{"compound": "cesium strontium chloride", "space_group": "#1", "method": "PET-OMat-S (machine-learned potential)", "remark": "doubtful", "volume [Å³/atom]": 38}
{"compound": "CsCl-type RhY", "method": "GGA-PBEsol", "Drude plasma energy (mean over directions) [eV]": 4.278, "resistivity times mean free path, ρλ (mean over directions) [10⁻¹⁶ Ω m²]": 14.80}
{"compound": "Bi2MnP2I2", "space_group": "#166", "method": "GGA-PBE", "largest spin moment on one atom [μB]": 4.109}
{"compound": "InYB2N4", "space_group": "#8", "method": "GGA-PBE", "remark": "doubtful", "hole mass (harmonic mean over directions) [m_e]": 1.268}
{"compound": "MoW", "space_group": "#67", "method": "GGA-PBEsol", "remark": "without LO-TO splitting", "highest zone-center phonon frequency [cm-1]": 257}
{"compound": "Pb2Os2Ho", "space_group": "#139", "method": "GGA-PBEsol", "density [g/cm³]": 14.23, "mean distance to the nearest neighbour [Å]": 2.801, "lattice constant a [Å]": 4.416, "lattice constant c [Å]": 11.49, "mean distance from the Pb site to its 5 nearest neighbours [Å]": 2.682}
{"compound": "BiSbS3", "space_group": "C2", "system": "+3.6% biaxial strain in the (100) plane", "method": "r²SCAN", "mean electron effective mass [m_e]": 0.45}
{"compound": "ZnMg5O6", "space_group": "#12", "system": "sheared by +3% between the [001] and [010] axes", "method": "GGA-PBEsol", "mean distance to the nearest neighbour [Å]": 2.078, "shortest distance from O to its first shell of neighbours [Å]": 2.070, "longest distance from O to its first shell of neighbours [Å]": 2.177}
{"compound": "Ru3Ge", "space_group": "#221", "method": "GGA-PBEsol", "density of states within about 0.2 eV of the Fermi level [states/eV per atom]": 1.768, "mean Fermi velocity [10⁵ m/s]": 2.506}
{"compound": "BiPtRhLi", "space_group": "#216", "method": "GGA-PBEsol", "density of states within about 0.2 eV of the Fermi level [states/eV per atom]": 0.899, "mean Fermi velocity [10⁵ m/s]": 2.917}
{"compound": "wurtzite silicon carbide", "method": "PET-MAD-S 1.6 (machine-learned potential)", "formation energy [eV/atom]": -0.3, "measured": "SiC (cubic, beta, F-43m): formation enthalpy -65.3 kJ/mol (298.15 K)"}
{"compound": "Al8P5As3", "space_group": "#6", "method": "PBE+D3(BJ)", "hole mass (harmonic mean over directions) [m_e]": 0.374}
{"compound": "SnMnLiO4", "space_group": "#74", "method": "PBE+U", "lattice constant a [Å]": 5.891, "lattice constant b [Å]": 6.226, "lattice constant c [Å]": 9.171}
{"compound": "FeMnIn2O6", "space_group": "#187", "system": "+1.5% biaxial strain parallel to (0001)", "method": "GGA-PBEsol", "volume [Å³/atom]": 12}
{"compound": "PbZnS2", "space_group": "Cm", "system": "-1.5% biaxial strain in the (010) plane", "method": "GGA-PBEsol", "lattice constant a [Å]": 12.68, "lattice constant b [Å]": 3.766, "lattice constant c [Å]": 3.943, "density [g/cm³]": 5.952, "mean distance to the nearest neighbour [Å]": 2.404, "shortest distance from Zn to its first shell of neighbours [Å]": 2.232}
{"compound": "wurtzite gallium nitride", "system": "sheared by +4.5% between the [1-100] and [0001] axes", "method": "HSE06@PBE", "calculated smallest direct gap [eV]": 3.079, "measured": "unstrained GaN (wurtzite, P63mc): band gap 3.4 eV (at Γ)"}
{"compound": "TaNb2N3", "space_group": "P-6m2", "system": "+2% uniaxial strain along [11-20], other dimensions held", "method": "GGA-PBEsol", "mean distance to the nearest neighbour [Å]": 2.217, "shortest distance from Ta to its first shell of neighbours [Å]": 2.215, "longest distance from Ta to its first shell of neighbours [Å]": 2.230}
{"compound": "Cu3MgO4", "space_group": "#215", "system": "at p = 16 GPa", "method": "GGA-PBEsol", "net magnetic moment [μB/atom]": 0.0}
{"compound": "Cd3Na2S4", "space_group": "#215", "method": "GGA-PBEsol", "static dielectric constant": 9}
{"compound": "cubic perovskite potassium tin iodide", "space_group": "#221", "system": "at p = 1.5 GPa", "method": "GGA-PBE", "remark": "doubtful: the gap is so narrow that the bands may be crossed or inverted", "calculated band gap [eV]": 0.1}
{"compound": "SnSiS4", "space_group": "C2", "method": "SevenNet-l3i5 (machine-learned potential)", "remark": "without LO-TO splitting", "highest zone-center phonon frequency [cm-1]": 494}
{"compound": "Pb2SSe", "space_group": "#166", "system": "at p = 4.5 GPa", "method": "PBE0", "remark": "doubtful: the step to a band edge, which was taken from another method's bands, may not hold here", "calculated band gap [eV]": 1.0, "measured": "PbS0.5Se0.5 (alloy, Fm-3m) at ambient pressure: band gap 0.33 eV (300 K)"}
{"compound": "TaMoS3Se", "space_group": "P3m1", "system": "+1% biaxial strain in the (0001) plane, other dimensions held", "method": "r²SCAN+D3(BJ)", "density of states within about 0.2 eV of the Fermi level [states/eV per atom]": 0.422}
{"compound": "WSnLi6S8", "space_group": "#111", "method": "GGA-PBE", "density [g/cm³]": 2.215, "mean distance to the nearest neighbour [Å]": 2.376, "lattice constant a [Å]": 6.113, "lattice constant c [Å]": 12.05, "mean distance from the Sn site to its 4 nearest neighbours [Å]": 2.407}